DFT results

Calculations on Mg2Se5Zn3 [I-4m2] with r2SCAN yield a ΔHf of -1.08 eV/atom.
Calculations on a neutral Li monovacancy (next to 8 Li) in Li3Tl [Fm-3m] (32-atom cell, Li-rich growth conditions) with r2SCAN yield an E_f of 0.81 eV.
Calculations on the AgAuLaPd(11-20) surface [R3m] (slab thickness = 9.2 Å) with r2SCAN+SOC yield an electronic density of states near the Fermi level (within about 0.2 eV) of 0.486 states/eV per atom.
Calculations on a neutral Cu-on-Ge antisite in CuF6Ge [P-1] (supercell of 32 atoms) with r2SCAN yield a mean radial shift ⟨Δr⟩ of the defect's first neighbours (negative if inward) of 0.113 angstrom and a greatest distance moved by any host atom of 0.288 angstrom.
Calculations on a neutral Ga-on-Y antisite (next to 4 Cu, 1 Ga and 3 Zn) in Y4Cu2ZnGa [R-3m] (32-atom cell, from the pure elements) with SG4 (remark: doubtful: it includes the strain energy of another functional's geometry) yield an E_f of 0.66 eV.
With MACE-MPA-0 (machine-learned potential), we obtain for Te incorporated on the Cl sublattice (site 1 of 3) in tungsten tetrachloride (WCl4) [C2/m] (1 in every 24 substituted) (remark: doubtful: it includes the strain energy of another functional's geometry) a ΔE_sub of 1.07 eV.
Calculations on the neutral Co self-interstitial in AgCoH6K2 [P-3m1] (supercell of 30 atoms) with MS-PBEl yield a net μ_spin per cell of 3 μB and a highest spin moment of any atom of 1.598 μB.
Calculations on L21 AlCo2Fe with HSE06 yield an electronic density of states near the Fermi level (within about 0.4 eV) of 0.480 states/eV per atom, a near-EF spin polarization of -46.15 % and a highest spin moment of any atom of 3.173 μB. Experimentally, CoFe0.5Al0.5 (Pm-3m) has an ordered moment of 2.68 μB (film, 10 nm, for Fe, 300 K, XMCD sum rules).
Calculations on the Ag2Cr2S6Sb(010) surface [C2/m] (slab thickness = 10.7 Å) with HSE06 yield a computed band gap Eg of 0.92 eV.
With SevenNet-l3i5 (machine-learned potential), we obtain for Ga4LaNiRu2 [R-3m] a cell volume per atom of 17.0 A^3/atom.
Calculations on a neutral Ge monovacancy (next to 2 Ge, 1 Ir and 5 Pt) in Ge4IrPt3 [Pm] (supercell of 32 atoms) with r2SCAN+SOC yield an electronic density of states near the Fermi level (within about 0.4 eV) of 0.266 states/eV per atom.
With r2SCAN, we obtain for CaRu2S6 [P-31m] (remark: doubtful: so small a gap may close between the k-points) a computed band gap Eg of 0.06 eV.
Calculations on CaGaPd6Sr [Cm] with r2SCAN yield an electronic density of states near the Fermi level (within about 0.4 eV) of 0.341 states/eV per atom, a VRH shear modulus G of 34.99 GPa, a VRH Young's modulus of 94.36 GPa, an enthalpy of mixing ΔH_mix from the C2/m end members Ca2Pd6Ga and Sr2Pd6Ga of 3.870 meV per atom, a Poisson's ratio (Hill) of 0.348 and a polycrystalline longitudinal sound velocity of 4.256 km s⁻¹.
With HISS, we obtain for GaPd2RhSc4 [R-3m] an electronic density of states near the Fermi level (within about 0.2 eV) of 0.338 states/eV per atom.
With PBEsol, we obtain for the Au3Cu(100) surface [I4/mmm] (slab thickness = 4.0 Å) a surface energy γ of 1.34 J m-2.
Calculations on the (110) surface of Nb3Ni2 [I4/mmm] (6.8 Å film) with HSE06 (remark: doubtful: it includes the strain energy of another functional's geometry) yield a surface energy γ of 2.27 J m-2.